DFT results

When Co1 Ge2 Mo1 [P2₁] (+1% uniaxial strain along [010]) is calculated with PET-OMAD-S (machine-learned potential), the atomic volume is 13.8 Å³ per atom.
We ran PET-OMat-S (machine-learned potential) on Sr2SiCO6 [R32] and found that its atomic volume is 15.8 Å³ per atom.
When Au3Ag5 [Pm] is calculated with PBE, the atomic volume is 18.1 Å³ per atom.
We ran PBE on O1 V1 [I4/mmm] and found that its atomic volume is 9.8 Å³ per atom. In experiments on O1 V1 (Fm-3m), the volume is 8.57 Å³/atom (diffraction).
We ran PBEsol on rock-salt GeC and found that its atomic volume is 10.2 Å³ per atom.
When Ni1 Ru1 Si4 [R-3m] is calculated with MACE-MPA-0 (machine-learned potential), the atomic volume is 14.4 Å³ per atom.
We ran r2SCAN on Al1 Ga3 In2 Sb6 [P3m1] and found that its atomic volume is 31.0 Å³ per atom.
We ran PBE on C1 Ga3 Ni9 [P4/mmm] (+1.5% biaxial strain in the (001) plane) and found that its atomic volume is 11.4 Å³ per atom.
When B1 In1 Sb2 [P3m1] is calculated with PET-OMat-S (machine-learned potential), the atomic volume is 25.8 Å³ per atom.
We ran MACE-MPA-0 (machine-learned potential) on Ge6 Si5 Sn1 [Cm] and found that its atomic volume is 22.8 Å³ per atom.
We ran MEAM (force field) on MnFe2 [Fmmm] (-1.5% biaxial strain in the (001) plane) and found that its atomic volume is 11.7 Å³ per atom.
We ran PBE on CaZrO2Se [P4/mmm] and found that its atomic volume is 18.9 Å³ per atom.
When Ge2SSe [R-3m] is calculated with LDA, the atomic volume is 20.4 Å³ per atom.
When B3 Fe1 N4 [P-6m2] (at 0.5 GPa) is calculated with vdW-DF-cx, the atomic volume is 9.5 Å³ per atom.
We ran LDA on As1 Ga3 N1 P1 [P3m1] and found that its atomic volume is 17.7 Å³ per atom.
When Pt1 S2 [P-3m1] (+0.8% uniaxial strain along [1-100]) is calculated with PBE+D3(BJ), the atomic volume is 17.3 Å³ per atom. In experiments on unstrained Pt1 S2 (P-3m1), the volume is 18.26 Å³/atom (diffraction).